Q: What does r²SCAN give for orthorhombic HfPdAl (space group No. 38) (remark: the magnetic order is undecided)?
A: The maximum local moment m_max is 0.33 μ_B, the saturation magnetisation μ_0M_s is 0.10 T, the Fermi-level spin polarization magnitude is 22 % and the ferromagnetic stabilization energy relative to the lowest competing magnetic order is 1 meV per magnetic atom.

In experiments on KI (Fm-3m), the formation enthalpy is -327.9 kJ/mol (compiled standard enthalpy).
Task: estimate the r2SCAN+rVV10 result for KI (space group Fm-3m).
Answer: formation energy -1.69 eV atom⁻¹

Q: What does an optimally tuned hybrid (PBE-based, with a spin-orbit correction) give for orthorhombic germanium selenide?
A: The calculated lowest direct band gap minus fundamental band gap from the optimally tuned hybrid is 0.05 eV.

Task: estimate the r²SCAN result for a (031)-oriented surface of orthorhombic Y3Au (space group No. 62).
Answer: specific surface energy 1.08 J/m²

Task: estimate the AFQMC on cohesion (with the RPA's size correction) result for cubic CsPbBr3 (space group Pm-3m).
Answer: AFQMC cohesive energy 3.133 eV atom⁻¹ and correlation fraction of the cohesive energy (E_coh^corr/E_coh) 35 %

Task: estimate the r²SCAN result for rhombohedral Y2CuSe (space group No. 166).
Answer: atomic volume 23.8 Å³/atom

Task: estimate the isotropic Eliashberg theory in PBEsol result for Sc6Rh7Al16 (space group Fm-3m).
Answer: isotropic Eliashberg T_c 3.5 K

Task: estimate the diffusion Monte Carlo on cohesion (with LDA's fixed nodes) result for pekovite (SrSi2B2O8).
Answer: DMC atomization energy per atom 6.53 eV atom⁻¹

Task: estimate the HSE06 result for cubic perovskite RbUO3.
Answer: calculated band gap E_g 3.74 eV

Task: estimate the r2SCAN+U result for triclinic Cu3MgV4O14 (space group No. 1) (remark: the magnetic order is undecided).
Answer: maximum local moment m_max 0.73 μ_B, saturation magnetisation μ_0M_s 0.04 T and ferromagnetic stabilization energy relative to the lowest competing magnetic order -5 meV per magnetic atom

Q: What does r²SCAN give for a (010)-oriented surface of orthorhombic BaMgH4 (space group No. 63)?
A: The ionization potential (IP) is 5.18 eV.

Task: estimate the r²SCAN result for trigonal Zn4MnS5 (space group No. 156).
Answer: formation energy -1.00 eV atom⁻¹

Task: estimate the r²SCAN result for a (010)-oriented surface of orthorhombic CaRh5P3 (space group No. 63).
Answer: specific surface energy 1.46 J/m²

Task: estimate the r²SCAN result for rhombohedral Zr2Ni17 (space group No. 166).
Answer: compression modulus 205 GPa

Q: What does HSE06 give for Na4ReN3 (space group Cc)?
A: The calculated E_g^dir is 3.79 eV.

Task: estimate the r²SCAN result for monoclinic strontium aluminate (space group No. 5).
Answer: net magnetic moment μ 0.00 μB per atom

Q: What does r²SCAN give for tetragonal RhCu8 (space group No. 139)?
A: The absolute ratio of negative- to positive-Grüneisen mode contributions to thermal expansion at 300 K, calculated with r²SCAN is 0.00 %.

Q: What does r2SCAN+U give for Mn2SbO2(PO4) (space group Pnma)?
A: The calculated band gap E_g is 2.84 eV.

Task: estimate the r²SCAN result for trigonal K3NaRu2O8 (space group No. 164).
Answer: net magnetic moment μ 0.00 μB per atom

Task: estimate the r²SCAN result for Rb2LiRuH6 (space group P-3m1).
Answer: first-stage gravimetric H2 release capacity 0.88 %

Q: What does r2SCAN+U give for LiCr2Mo3O12 (space group P21/c)?
A: The net magnetic moment μ is 0.00 μB per atom.

Task: estimate the PBEsol+DMFT at 600 K with a fixed double counting, paramagnetic result for orthorhombic CoAlSi (space group No. 62).
Answer: DMFT gap in the paramagnetic phase 0.0 eV, DMFT mass renormalization 1.19, DMFT Sommerfeld coefficient C_el/T per formula unit 4.9 mJ/(mol K²), largest equal-time local moment ⟨m_z²⟩^(1/2) from dynamical mean-field theory (DMFT) 1.30 μ_B and DMFT long-time local moment along one axis in the paramagnetic state, maximum over sites 0.07 μ_B

Task: estimate the r2SCAN+rVV10 result for BaSi2-type barium digermanide.
Answer: net magnetic moment μ 0.00 μB per atom

Task: estimate the r2SCAN+rVV10 result for Sr4Bi2O (space group I4mm).
Answer: compression modulus 39 GPa